## ScS (P63/mmc), spin-orbit: if heavy
linear response in r2SCAN results
EPC constant λ: 0.54
measured: ScS (rocksalt, Fm-3m): electron–phonon coupling constant 0.61 (ceramic, by McMillan's formula, specific heat with McMillan formula)

## MgAs2Te2Se2 (R-3m)
vdW-DF-cx results
volume per atom: 24.5 Å³ per atom

## Cu2HfO3 (Pmmn, orthorhombic)
r2SCAN+U+rVV10 results
volumetric mass density: 8.37 g cm⁻³
energy relative to the most stable decomposition products: 212 meV/atom

## tetragonal WSi2 (I4/mmm), gap: HSE06, wavelength: 193, period: 100, width: 30, height: 150
r2SCAN, with independent particles results
n_film(193 nm): 2.77
film k at 193 nm: 3.60

## Sc2Nb2VIn (P4/mmm), (110) surface
GGA-PBEsol results
work function: 4.09 eV

## Pt8Te (I4/mmm, tetragonal)
r²SCAN results
width of the photon-energy range with indefinite permittivity: 0.00 eV
chroma C*: 3
L* colour parameter: 87
CIELAB a*: 1
CIELAB yellow-blue coordinate b*: 3
E_p,mid/E_p,max of the three principal plasma energies: 0.88

## (11-20)-oriented ZnSi2Se surface (R3m, rhombohedral)
r²SCAN results
ionization energy: 5.10 eV

## Ni3PtZn4 (I4/mmm)
r²SCAN results
bulk modulus K: 177 GPa

## GeTe2 (Fdd2)
r²SCAN results
net magnetization: 0.00 Bohr magnetons per atom

## Ti2V5C4N3 (R-3m, rhombohedral)
r²SCAN results
volumetric mass density: 5.77 g cm⁻³
energy relative to the most stable decomposition products: 98 meV/atom
cohesive energy (E_coh): 6.54 eV per atom
D(E_F): 0.27 per eV per atom

## RbSnGeSbTe (P42, tetragonal)
HSE results
calculated E_g (direct): 0.78 eV
volumetric mass density: 4.84 g cm⁻³
energy relative to the most stable decomposition products: 144 meV/atom

## (02-21)-oriented Pb3Sb4O9 surface (R3, rhombohedral)
r²SCAN results
surface energy γ: 0.14 J m⁻²